Computed values

- AgBa2CIr (space group P4/mmm): DFT (r2SCAN) cell volume per atom 26.7 Å³/atom
- ordered Cd0.5Zn0.5S0.75Te0.25 (space group R3m), -3% isotropic strain within the (0001) plane: DFT (r2SCAN) cell volume per atom 23.5 Å³/atom
- In2AlGaS4 (space group C2): DFT (r2SCAN) (remark: doubtful: this method may have relaxed the cell to another structure than the given one) cell volume per atom 26.6 Å³/atom
- Bi3BrO4 (space group P4/mmm): LAK cell volume per atom 19.1 Å³/atom; vs experiment: Bi3BrO4 (Pnna): volume 19.23 Å³/atom (diffraction)
- ordered Ga0.75Al0.25As0.25Sb0.75 (space group Pmm2), +2.4% isotropic strain within the (100) plane: SevenNet-0 (machine-learned potential) cell volume per atom 29.1 Å³/atom
- InN (space group P-6m2): hybrid DFT (HSE06) cell volume per atom 12.9 Å³/atom; vs experiment: InN (P63mc): volume 15.39 Å³/atom (diffraction)
- In4P2AsSb (space group P3m1): CHGNet 0.3.0 (machine-learned potential) cell volume per atom 29.3 Å³/atom
- Bi2GeMg (space group I-42d): hybrid DFT (HSE06) cell volume per atom 34.2 Å³/atom